Simulation summary

1. anatase-type ZrO2: the learned potential PET-MAD, at its own relaxed structure and not DFT's volume V after geometry optimisation with a machine-learned force field 14.37 Å3/atom, MLFF-predicted E_form after MLFF relaxation -3.694 eV/atom, formation energy with respect to competing phases, with relaxations and energies from the same ML interatomic potential 62 meV atom⁻¹ [experimental value: ZrO2 (P21/c): volume = 11.73 Å³/atom (298 K, diffraction); ZrO2 (baddeleyite, P21/c): formation enthalpy = -258.2 kcal/mol]
2. orthorhombic Sr2TeO5 (Pna2_1): r²SCAN average volume per atom 14.0 Å3/atom
3. tetragonal CaNi4Ga2 (310) (P4_2/mnm), nonmagnetic calculation: r²SCAN γ_surf 1.44 J m⁻²
4. SrSc2TiS6 (P212121): r²SCAN average volume per atom 21.8 Å3/atom
5. AgCrVO4 (Pmma): r2SCAN+U average volume per atom 11.8 Å3/atom
6. 1T'-TaTe2 (C2/m), no spin: r2SCAN+rVV10 density 9.04 g/cm^3, cohesive energy per atom 4.88 eV/atom, N(E_F) 0.342 per eV per atom [experimental value: TaTe2 (monoclinic, C2/m): density = 9.4 g/cm³ (298 K)]
7. rhombohedral Cu5SeS4 (R-3m): r2SCAN+rVV10 density 5.00 g/cm^3, decomposition energy (negative if stable) 21 meV atom⁻¹, cohesive energy per atom 3.82 eV/atom, N(E_F) 0.74 per eV per atom
8. monoclinic La2FeMoO6 (P2_1/c): HSE calculated smallest direct gap 1.39 eV, density 6.90 g/cm^3, decomposition energy (negative if stable) 25 meV atom⁻¹ [experimental value: LaFe0.5Mo0.5O3 (alloy, orthorhombic perovskite, Pbnm, Pnma): optical gap = 2.03 eV (ceramic, 298 K, direct allowed transition, diffuse reflectance)]
9. La3CuO5 (P21/m), no spin: r²SCAN density 5.91 g/cm^3, cohesive energy per atom 6.46 eV/atom
10. monoclinic MnWO4 (Cm): BEEF-vdW density 6.93 g/cm^3 [experimental value: MnWO4 (huebnerite, P2/c): density = 7.15 g/cm³]
11. orthorhombic YMnB2 (Pnma): r²SCAN magnetization M 0.00 μB per atom
12. monoclinic CrRuTe3 (Pm): r2SCAN+rVV10 average volume per atom 23.4 Å3/atom
13. trigonal Zr2NI2 (0001) (P-3m1): r2SCAN+rVV10 γ_surf 0.18 J m⁻²
14. SrTa2S6 (P-31m), no spin: r²SCAN enthalpy of formation -1.38 eV/atom
15. orthorhombic CoSe2: r2SCAN+rVV10 average volume per atom 17.2 Å3/atom [experimental value: CoSe2 (Pa-3): volume = 16.76 Å³/atom (diffraction)]
16. orthorhombic La2PdSiO6 (Pnma): r²SCAN magnetization M 0.00 μB per atom